According to DFT-PBE, Zn<sub>3</sub>CdS<sub>4</sub> (P3m1, No. 156) has a D<sub>calc</sub> of 4.192 g/cc, a ⟨d<sub>NN</sub>⟩ of 2.380 Å, a unit-cell parameter a of 3.924 Å, a lattice parameter c of 12.97 Å and an average nearest-neighbor distance at the 4-coordinate S site of 2.416 Å.

At the PBE0@PBE level, TlMgLaMoO6 (F-43m) shows a theoretical E<sub>g</sub>^dir of 3.301 eV.

At the LAK level, isoferroplatinum (FePt<sub>3</sub>) (remark: not the ground state) shows a V/N of 15.3 Å^3/atom. Experimentally, it has a volume of 14.42 Å³/atom (diffraction).

According to DFT-PBEsol, TiZrCa<sub>2</sub>O<sub>6</sub> (I4/m, No. 87) (cell parameters taken from Sr<sub>2</sub>ZrTiO<sub>6</sub>) has a ⟨d<sub>NN</sub>⟩ of 2.090 Å and an average nearest-neighbor distance at the 12-coordinate Ca site of 2.836 Å.

According to DFT-PBE, Sn5STe4 (I4/mmm) has a formation enthalpy of -0.28 eV/atom.

According to DFT-PBE, La5Ni6In11 (Cmmm) has a V/N of 22.3 Å^3/atom.

At the DFT-PBE level, In2GaAlN4 (Cm) shows a V/N of 13.5 Å^3/atom.

According to DFT-PBE, BiIn (P4/nmm, No. 129) ([001] axis strained uniaxially by -2.4%) has a unit-cell parameter a of 4.995 Å, a lattice parameter c of 4.965 Å, a D<sub>calc</sub> of 8.682 g/cc, a ⟨d<sub>NN</sub>⟩ of 3.164 Å, a minimum first-shell distance around Bi of 3.164 Å and a distance from bismuth to the furthest atom in its first coordination sphere of 3.164 Å. Experiment gives unstrained BiIn (P4/nmm) a = 4.991, c = 4.776 Å (single crystal, single-crystal X-ray diffraction).

According to DFT (LDA), Sn<sub>2</sub>AuCu<sub>3</sub>Ag<sub>2</sub> (Pm, No. 6) has a unit-cell parameter a of 4.951 Å, a unit-cell edge length b of 4.458 Å, a lattice parameter c of 5.670 Å, a D<sub>calc</sub> of 11.16 g/cc, a ⟨d<sub>NN</sub>⟩ of 2.720 Å and an angle β between the conventional lattice vectors a and c of 90.49 °.

According to rSCAN, bcc Mo (biaxially strained by +1.6% in the (001) plane) has a D(E) averaged from about 0.2 eV below to about 0.2 eV above E<sub>F</sub> of 0.583 states/eV per atom, an average Fermi velocity of 8.137 10⁵ m/s, an elastic strain energy of 13.77 meV per atom and a mean in-plane stress (negative in compression) of 8.382 GPa.

According to PBE+D3(BJ), PtTaS<sub>2</sub>Se<sub>2</sub> (P-3m1, No. 164) (biaxially strained by +1% in the (0001) plane) has a perpendicular strain ε<sub>⊥</sub> along the (0001) normal of -0.961 %.

At the DFT-PBE level, SnSi<sub>6</sub>C<sub>7</sub> (I-4m2, No. 119) (biaxially strained by -1% in the (001) plane) shows a unit-cell parameter a of 3.130 Å, a lattice parameter c of 31.69 Å, a D<sub>calc</sub> of 3.973 g/cc, a ⟨d<sub>NN</sub>⟩ of 1.914 Å, a minimum first-shell distance around C of 1.882 Å and a distance from carbon to the furthest atom in its first coordination sphere of 2.124 Å.

At the DFT-r2SCAN level, ZnMg<sub>3</sub>S<sub>4</sub> (Pm-3m, No. 221) shows a theoretical E<sub>g</sub>^dir of 0.854 eV.

At the DFT-r2SCAN level, PbSiCSn (P3m1, No. 156) (remark: doubtful) shows an average Fermi velocity of 7.714 10⁵ m/s.

According to DFT-r2SCAN, Cr3C (Pnma) has a D(E) averaged from about 0.4 eV below to about 0.4 eV above E<sub>F</sub> of 0.770 states/eV per atom.

At the DFT-HSE06 level, Sn<sub>4</sub>AsF<sub>4</sub>Cl (Cm, No. 8) shows a theoretical E<sub>gap</sub> of 1.01 eV.

According to DFT (LDA), PtSSe (C2/m, No. 12) (biaxially strained by +1.5% in the (010) plane) (remark: doubtful: the result may owe much to the strain of another method's geometry) has a D(E) averaged from about 0.2 eV below to about 0.2 eV above E<sub>F</sub> of 0.161 states/eV per atom.

According to DFT-PBE, C14 Fe<sub>2</sub>Hf (P6<sub>3</sub>/mmc, No. 194) ([0001] axis strained uniaxially by +0.75%) has a V/N of 14.2 Å^3/atom.

According to PBE+D3(BJ), α-GaLiO<sub>2</sub> (R-3m, No. 166) has a V/N of 9.0 Å^3/atom. When GaLiO2 (Pna21) is measured, the volume is 10.75 Å³/atom (diffraction).

According to DFT-PBE, CsMgF3 (Pm-3m) (+1.6% biaxial strain in the (001) plane) has an elastic strain energy of 2.342 meV per atom and a mean in-plane stress (negative in compression) of 1.480 GPa.

At the DFT-PBE level, Sn<sub>2</sub>PbBaO<sub>6</sub> (P4/mmm, No. 123) (-3% [110] uniaxial strain, lateral dimensions fixed) shows an effective mass of electrons of 0.22 m_e.

According to DFT-PBEsol, GaAlP2 (R3m) (+1.2% biaxial strain in the (0001) plane) has an elastic strain energy of 3.262 meV per atom and a mean in-plane stress (negative in compression) of 2.210 GPa.

According to DFT-PBEsol, FeCo (Imma, No. 74) (biaxially strained by -0.8% in the (001) plane) has a distance from cobalt to the furthest atom in its first coordination sphere of 2.805 Å and a perpendicular strain ε<sub>⊥</sub> along the (001) normal of 0.524 %.

According to non-SCC DFTB (tight binding), α-cristobalite SiO<sub>2</sub> (biaxially strained by +2% in the (110) plane) has a V/N of 14.1 Å^3/atom. Experiment gives unstrained SiO2 (P41212) a volume of 14.11 Å³/atom (10 K, diffraction).